According to DFT (PBEsol), InSbNi2O6 (space group R3) (+1% biaxial strain in the (0001) plane) has a volume of 11.0 Å³/atom.
According to DFT-LDA, the lead hafnium niobium oxide Pb2HfNbO6 (space group P4/mmm) (-1% uniaxial strain along [100]) has a volume of 13.2 Å³/atom.
According to DFT (PBEsol), ZnIn2Se4 (zinc indium selenide) (space group Ama2) has a volume of 26.4 Å³/atom. Experiment gives ZnIn2Se4 (I-4) a volume of 26.60 Å³/atom (diffraction).
At the DFT (PBE) level, AlB5P6 (space group Cm) (+0.8% uniaxial strain along [100]) shows a volume of 13.2 Å³/atom.
According to MACE-MPA-0 (machine-learned potential), the sodium lithium titanium oxide NaLiTi2O4 (space group C2/m) has a volume of 10.3 Å³/atom.
According to SCAN, the lead tin telluride PbSn4Te5 (space group I4/mmm) has a volume of 32.4 Å³/atom.
At the DFT (PBE) level, Hf2ZrO6 (space group P-3m1) shows a volume of 11.0 Å³/atom.
At the DFT (PBEsol) level, TiNbCo6 (space group P4/mmm) shows a volume of 11.2 Å³/atom.